Simulation summary

DFT-HSE06 predicts that a (11$\bar{2}$0) slab of In$_{2}$NP (P3m1) (7.8 Å film) has a calculated smallest valence-to-conduction band gap at the same k-point of 1.227 eV. HSE06@PBE gives a sheet of SnGeBi4Te8 (C2/m) (2 layers) a calculated smallest valence-to-conduction band gap at the same k-point of 0.851 eV. PBEsol+D3(BJ) predicts that a (001) slab of ordered Mg$_{0.5}$Zn$_{0.5}$O (about 9 Å thick ({100} on the underlying cubic axes)) has a calculated smallest valence-to-conduction band gap at the same k-point of 2.570 eV. HSE06@PBE gives NaBiS$_{2}$ (sodium bismuth sulfide) (R$\bar{3}$m) a calculated smallest valence-to-conduction band gap at the same k-point of 2.253 eV. Measurements on NaBiS2 (alloy, Fm-3m) find a band gap of 1.4 eV (nanostructure, optical absorption). DFT-HSE06 predicts that a (001) slab of rocksalt lutetium nitride (14.1 Å film) has a calculated smallest valence-to-conduction band gap at the same k-point of 1.084 eV. Experimentally, bulk LuN (Fm-3m) has a smallest direct gap of 1.6 eV (optical interband edge). vdW-DF-cx gives a two-dimensional (2D) nanosheet of SnHfS$_{4}$ (C2/m) (1 layer) a calculated smallest valence-to-conduction band gap at the same k-point of 0.900 eV. rev-vdW-DF2 gives a sheet of SnSb2Te4 (R-3m) (2 layers) a calculated smallest valence-to-conduction band gap at the same k-point of 0.348 eV. PBE0@PBE predicts that CdMg$_{2}$O$_{3}$ (Immm) has a calculated smallest valence-to-conduction band gap at the same k-point of 4.479 eV. DFT-HSE06 gives the (11-20) surface of GaAlPSb (P3m1) (6.2 Å film) a calculated smallest valence-to-conduction band gap at the same k-point of 1.490 eV. DFT-HSE06 predicts that a (100) slab of AgYTe$_{2}$ (P$\bar{4}$2$_{1}$m) (10.4 Å film) has a calculated smallest valence-to-conduction band gap at the same k-point of 1.219 eV. PBE0@PBE predicts that a two-dimensional (2D) nanosheet of Bi$_{2}$Te$_{3}$ (bismuth telluride) (R$\bar{3}$m) (2 layers) has a calculated smallest valence-to-conduction band gap at the same k-point of 1.363 eV. In the lab, bulk Bi2Te3 (R-3m) shows a smallest direct gap of 0.18 eV. HSE06@PBE gives a (110) slab of B1 lithium chloride (7.2 Å film) a calculated smallest valence-to-conduction band gap at the same k-point of 6.387 eV. In the lab, bulk LiCl (Fm-3m) shows an optical gap of 8.6 eV (lowest absorption peak). DFT (LDA) predicts that a (10$\bar{1}$0) slab of GaAl$_{5}$N$_{6}$ (P31m) (4.7 Å film) has a calculated smallest valence-to-conduction band gap at the same k-point of 1.963 eV. HSE06@PBE predicts that a sheet of HfSSe (C2/m) (1 layer) has a calculated smallest valence-to-conduction band gap at the same k-point of 1.640 eV. HSE06@PBE predicts that a (10$\bar{1}$0) slab of wurtzite cadmium telluride (7.9 Å film) has a calculated smallest valence-to-conduction band gap at the same k-point of 2.107 eV. As measured, CdTe (P63mc) has a band gap of 1.47 eV (film, UV-Vis absorption). DFT (LDA) gives a two-dimensional (2D) nanosheet of Pt$_{3}$SnS$_{8}$ (P$\bar{3}$m1) (2 layers) a calculated smallest valence-to-conduction band gap at the same k-point of 1.177 eV.